According to PBEsol+DMFT, NbPt (P4/mmm) has a largest persistent d-electron local moment in the paramagnet of 0.047 μ_B, a max. instantaneous d moment of 1.721 μ_B and a mass enhancement factor of 1.072.
According to r²SCAN+D3(BJ), SrBi₂O₄ (R-3m) (+4.5% uniaxial strain along [11-20], other dimensions held) has a strain energy per atom of 13.74 meV per atom and a uniaxial stress σ (positive in tension) of 4.900 GPa.
According to SCAN, HfPtSi (F-43m) (+2% uniaxial strain along [001]) has a calculated band gap of 1.55 eV.
At the r²SCAN-L level, TaPt₂ (Immm) (at 3 GPa) shows an electronic DOS in a window of about ±0.2 eV centered on the Fermi energy of 0.544 states/eV per atom and an average Fermi velocity of 5.855 10⁵ m/s.
According to DFT (PBEsol), Ag₂GaBSSe₃ (P1) (+2% biaxial strain in the (001) plane, other dimensions held) (remark: doubtful) has an ε_s of 12.5.
According to PET-MAD-S 1.6 (machine-learned potential), Mg₂PtAg (Cmmm) has a min. optical phonon freq. at Γ (imag. as negative) of 22.48 cm⁻¹.
According to DFT (PBEsol), PdPtAl₄ (P4/mmm) has a mean atomic volume of 17.0 Å³ per atom.
According to DFT (PBEsol), La₂AsO₂ (I4/mmm) has a B_0 of 69 GPa.
According to PET-MAD-S 1.6 (machine-learned potential), Cd₄S₂SeTe (R3m) has a min. optical phonon freq. at Γ (imag. as negative) of 29.08 cm⁻¹.
According to DFT (r2SCAN), Sc₂ZnSnO₆ (R3) (+2% uniaxial strain along [0001], other dimensions held) has a min. optical phonon freq. at Γ (imag. as negative) of 92.31 cm⁻¹, an average high-frequency dielectric constant of 4.299, a zero-frequency electronic refractive index (directional average) of 2.073 and a birefringence (n_e − n_o) of -0.036.
According to hybrid DFT (HSE06), ZnNbPt₂ (P4/mmm) has a heat of formation of -0.78 eV/atom.
At the HISS level, TiNbAl₆ (C2/m) shows an electronic DOS in a window of about ±0.2 eV centered on the Fermi energy of 0.249 states/eV per atom.
According to DFT (PBEsol), Sr₂AgGa (Fm-3m) has a heat of formation of -0.27 eV/atom.
According to SOGGA, Na4BrCl3 (Pm-3m) has a calculated band gap of 4.74 eV.
At the r²SCAN+D3(BJ) level, 3R-moly disulfide (-2% uniaxial strain along [1-100]) shows a mean atomic volume of 17.7 Å³ per atom. Experimentally, unstrained MoS2 (R3m) has a volume of 17.73 Å³/atom (diffraction).
According to r²SCAN-L, CdSn₂Se₂Te (P3m1) (-3% biaxial strain in the (0001) plane) has an electronic DOS in a window of about ±0.2 eV centered on the Fermi energy of 0.055 states/eV per atom, a strain energy per atom of 13.31 meV per atom and a ⟨σ_∥⟩ (tension positive) of -2.297 GPa.
At the DFT (PBEsol) level, InMnVBr₆ (P312) shows a mean atomic volume of 29.1 Å³ per atom.
According to N12, RbAgZnO₂ (I4mm) (remark: without LO-TO splitting) has a highest Γ-point phonon frequency of 778 cm⁻¹.
According to DFT (PBEsol), ScGa₃Se₄Te₂ (C2) has a density of 5.540 g/cm^3, an average nearest-neighbor distance ⟨d_NN⟩ of 2.576 Å, an a-axis lattice constant of 6.584 Å, a lattice constant b of 12.25 Å, a lattice parameter c of 6.602 Å and a lattice parameter β (conventional cell) of 111.8 °.
At the optPBE-vdW level, KTe (dipotassium ditelluride) (P6₃/mmc) shows a min. optical phonon freq. at Γ (imag. as negative) of 33.13 cm⁻¹.
According to PET-OMat-S (machine-learned potential), SrYAl₄ (I-4m2) has a min. optical phonon freq. at Γ (imag. as negative) of 98.61 cm⁻¹.
According to DFT (r2SCAN), LaY4Au (P4/mmm) has a heat of formation of -0.27 eV/atom.
According to hybrid DFT (HSE06), HfTiCSb (P-6m2) (on the lattice of HfZrCSb) has an electronic DOS in a window of about ±0.2 eV centered on the Fermi energy of 0.511 states/eV per atom.
According to HISS, Ga₃Al₂N₃As₂ (R3m) has an electronic DOS in a window of about ±0.2 eV centered on the Fermi energy of 0.061 states/eV per atom.
At the DFT (PBEsol) level, Zr2InC (R3m) shows a θ_D^el of 432.2 K.
According to BLYP, PbSiO₃ (lead(II) metasilicate) (Pm-3m) (-4.5% biaxial strain in the (001) plane, other dimensions held) has a calculated band gap of 1.63 eV.
According to MS1, PdIn (Pm-3m) has a calculated band gap of 0.00 eV. Experiment gives it a band gap of 0 eV (B2, a metal, no gap).
At the r²SCAN+rVV10+SOC level, Rb2ZrCl4Br2 (I4/mmm) shows a calculated minimum direct band gap of 3.376 eV. When Rb2ZrCl4Br2 (alloy, Fm-3m) is measured, the optical gap is 3.78 eV (optical band gap).
According to OFR2, Ti3VAl2C2 (P3m1) has a calculated band gap of 0.00 eV.
According to hybrid DFT (HSE06), Sn3Ge2C (I-4m2) (+1% uniaxial strain along [001]) (remark: without LO-TO splitting) has a highest Γ-point phonon frequency of 468 cm⁻¹.
According to DFT (PBEsol), Na2SrS2 (P-3m1) has a heat of formation of -1.51 eV/atom.
At the SevenNet-l3i5 (machine-learned potential) level, ScAgCuCd (F-43m) shows a min. optical phonon freq. at Γ (imag. as negative) of 81.46 cm⁻¹.